{"formula": "ordered MgSe0.25Te0.75", "sg": "#31", "xc": "DFT-r2SCAN", "highest phonon frequency at q = 0 for the cell used in the calculation [cm-1]": 289.0}
{"formula": "GaAlO3", "sg": "P21/m", "xc": "DFT-HSE06", "calculated minimum direct energy gap [eV]": 5.331, "experimental value": "GaAlO3 (alloy, R-3c): band gap 6.45 eV (film, XPS energy-loss onset)"}
{"formula": "CuGaSTe", "sg": "#24", "xc": "r2SCAN+D3(BJ)-ATM", "formation enthalpy [eV per atom]": -0.48}
{"formula": "Cd4Hg2S4TeSe", "sg": "#1", "xc": "Stillinger-Weber (force field)", "atomic volume [Å3/atom]": 26.7}
{"formula": "ZrNbMo", "sg": "#74", "xc": "HSEsol", "DOS near E_F (about ±0.2 eV) [states/eV per atom]": 0.871}
{"formula": "ZrRhAg2", "sg": "#139", "xc": "DFT-r2SCAN", "DOS near E_F (about ±0.2 eV) [states/eV per atom]": 0.262, "avg. Fermi velocity v_F [10⁵ m/s]": 6.276, "polarization-averaged intraband plasma energy [eV]": 4.419, "Drude plasma frequency for light polarized in the basal plane [eV]": 4.970, "Drude plasma energy ħω_p along the c axis [eV]": 3.031, "product of resistivity and electron mean free path, averaged over directions [10⁻¹⁶ Ω m²]": 18.95}
{"formula": "ZrTiClF5", "sg": "#107", "xc": "DFT-HSE06", "remark": "not the ground state", "formation enthalpy [eV per atom]": -3.36}
{"formula": "β-indium monoselenide", "sg": "#194", "case": "under uniaxial strain of +1% in the [11-20] direction, other dimensions fixed", "xc": "LDA+SOC", "remark": "doubtful: the gap is so narrow that the bands may be crossed or inverted", "calculated VBM–CBM gap [eV]": 0.13, "experimental value": "InSe (P63/mmc): band gap 1.34 eV (as the energy of the lowest free exciton, at 17 K, by optical absorption, on a single crystal)"}
{"formula": "ordered Hf0.75Ti0.25Se1.25Te0.75", "sg": "#156", "case": "under 2 GPa pressure", "xc": "r2SCAN+rVV10", "atomic volume [Å3/atom]": 25.0}
{"formula": "ordered Mg2Ge0.5Sn0.5", "sg": "#166", "xc": "DFT (LDA)", "formation enthalpy [eV per atom]": -0.26}
{"formula": "Y2NiZn", "sg": "Fm-3m", "xc": "PBEsol+DMFT", "highest long-lived on-site d-electron moment in the paramagnetic (PM) phase [μB]": 0.087, "largest unscreened (instantaneous) d-shell local moment [μB]": 1.028, "mass enhancement factor": 1.150}
{"formula": "Sr3AsBr3", "sg": "#221", "xc": "SG4", "wavenumber of the lowest-lying optical phonon at the Brillouin zone centre (negative if imaginary) [cm-1]": 30.54, "orientationally averaged electronic relative permittivity ε_r,∞": 4.985, "mean long-wavelength refractive index": 2.233, "Δn (n_e − n_o)": 0.000}
{"formula": "Pd4CuIn3", "sg": "#123", "case": "fixed Pd4CuAl3 cell", "xc": "DFT-r2SCAN", "ρ_ph(300 K) in the ab plane [μΩ cm]": 4.178, "phonon contribution to the c-axis resistivity at room temperature [μΩ cm]": 4.970, "λ": 0.206, "electron mean free path λ (300 K) [nm]": 26.55}
{"formula": "CsRb2InI6", "sg": "#146", "xc": "DFT-PBEsol", "C33 [GPa]": 8.40, "C44 [GPa]": 4.46, "ν (Hill average)": 0.366, "v_L (polycrystal) [km/s]": 1.835, "transverse sound velocity v_t of the polycrystalline aggregate [km/s]": 0.843, "Debye temperature derived from elastic moduli [K]": 76.61}
{"formula": "Ti2WB2", "sg": "#127", "xc": "PET-MAD-S 1.6 (machine-learned potential)", "shear modulus (VRH average) [GPa]": 152.4, "Young's modulus E in the Hill approximation [GPa]": 367.1, "C11 [GPa]": 425.8, "C12 [GPa]": 100.3, "C13 [GPa]": 110.5, "C33 [GPa]": 368.5}
{"formula": "ordered Zr1.5Ti0.5InC", "sg": "#156", "xc": "PET-MAD-S 1.6 (machine-learned potential)", "C44 [GPa]": 68.18, "ν (Hill average)": 0.197, "v_L (polycrystal) [km/s]": 5.475, "transverse sound velocity v_t of the polycrystalline aggregate [km/s]": 3.362, "Debye temperature derived from elastic moduli [K]": 424.7}
{"formula": "InGaAlBAs4", "sg": "#82", "xc": "HISS", "atomic volume [Å3/atom]": 21.1}
{"formula": "SrEuCu2As2", "sg": "#164", "case": "fixed SrCaCu2As2 cell", "xc": "PET-OMat-S (machine-learned potential)", "wavenumber of the lowest-lying optical phonon at the Brillouin zone centre (negative if imaginary) [cm-1]": 85.87}
{"formula": "Ga2BiSbO8", "sg": "Immm", "xc": "MACE-MPA-0 (machine-learned potential)", "remark": "without LO-TO splitting", "top zone-centre optical mode [cm-1]": 690}
{"formula": "Al4AsSb3", "sg": "I-42m", "xc": "PET-OMAD-S (machine-learned potential)", "wavenumber of the lowest-lying optical phonon at the Brillouin zone centre (negative if imaginary) [cm-1]": 70.44}
{"formula": "HfTa3Si2", "sg": "#42", "xc": "DFT-PBEsol", "wavenumber of the lowest-lying optical phonon at the Brillouin zone centre (negative if imaginary) [cm-1]": 107.5, "λ": 0.415, "electron mean free path λ (300 K) [nm]": 4.592}
{"formula": "ordered HgIn0.5Al0.5I2", "sg": "#1", "xc": "HISS", "calculated minimum direct energy gap [eV]": 2.089}
{"formula": "ordered Sn0.5Si0.5O2", "sg": "#82", "case": "under 7.5 GPa pressure", "xc": "CHGNet 0.3.0+D3(BJ) (machine-learned potential)", "atomic volume [Å3/atom]": 12.0}
{"formula": "Zr2CuSn", "sg": "#123", "case": "fixed Ti2CuSn cell", "xc": "DFT-PBEsol", "ρλ product along [001] [10⁻¹⁶ Ω m²]": 11.47}